First-principles data

Q: What does HSE03 give for ordered In0.75Ga0.25Se0.5S0.5 in P3m1?
A: The calculated width of the largest electronic gap close to EF is 1.306 eV and the calculated electronic gap between occupied and empty levels is 1.306 eV.

Q: What does revPBE give for Ga2InN3 in P63mc?
A: The calculated width of the largest electronic gap close to EF is 0.564 eV and the calculated electronic gap between occupied and empty levels is 0.564 eV.

Q: What does HSE give for an Ag-for-Pb substitution (Ag_Pb) in tetragonal PTO in P4mm (Ag doping level: 25%)?
A: The calculated width of the largest electronic gap close to EF is 3.041 eV and the calculated electronic gap between occupied and empty levels is 0.000 eV.

Task: estimate the GGA-PBE result for a N-for-O substitution (N_O) (next to 2 Mg and 4 Zn) in ZnMg2O3 in I4/mmm (+0.75% equibiaxial strain parallel to (001), N doping level 16.7%).
Answer: calculated width of the largest electronic gap close to EF 2.244 eV and calculated electronic gap between occupied and empty levels 0.000 eV

Task: estimate the GGA-PBEsol result for ordered Zr0.5Ti0.5O2 in Pnc2.
Answer: calculated width of the largest electronic gap close to EF 3.115 eV and calculated electronic gap between occupied and empty levels 3.115 eV
As measured, Zr0.5Ti0.5O2 (alloy, Pbcn) has a band gap of 3.65 eV (diffuse reflectance at room temperature).

Task: estimate the r²SCAN result for neutral Sc on the Cd site (Sc_Cd) in Sc2CdO4 in Fd-3m (28-atom supercell).
Answer: calculated width of the largest electronic gap close to EF 3.674 eV and calculated electronic gap between occupied and empty levels 0.000 eV

Task: estimate the vdW-DF result for B3Al2P5 in Cm.
Answer: calculated width of the largest electronic gap close to EF 0.637 eV and calculated electronic gap between occupied and empty levels 0.637 eV

Task: estimate the r²SCAN result for Mg6S2Se3Te in P3m1.
Answer: calculated width of the largest electronic gap close to EF 2.024 eV and calculated electronic gap between occupied and empty levels 2.024 eV

Task: estimate the RPBE result for Cd substituting for In (site 1 of 2) in Sc4In3N7 in C2/m (1 in 6).
Answer: calculated width of the largest electronic gap close to EF 1.373 eV and calculated electronic gap between occupied and empty levels 0.000 eV

Q: What does optB88-vdW give for Mo3S4SeTe in Cm?
A: The calculated width of the largest electronic gap close to EF is 0.856 eV and the calculated electronic gap between occupied and empty levels is 0.856 eV.

Task: estimate the DFT-LDA result for a sheet of HfNCl.
Answer: calculated width of the largest electronic gap close to EF 2.208 eV and calculated electronic gap between occupied and empty levels 2.208 eV

Task: estimate the PBE+D3 result for a neutral Li interstitial defect (Li_i) in 2H ε-gallium(II) selenide (-0.75% biaxial strain in the (0001) plane, 32-atom supercell).
Answer: calculated width of the largest electronic gap close to EF 0.995 eV and calculated electronic gap between occupied and empty levels 0.000 eV
In experiments on undoped GaSe (P-6m2), the band gap is 2.03 eV (300 K, quoted from Bube 1960).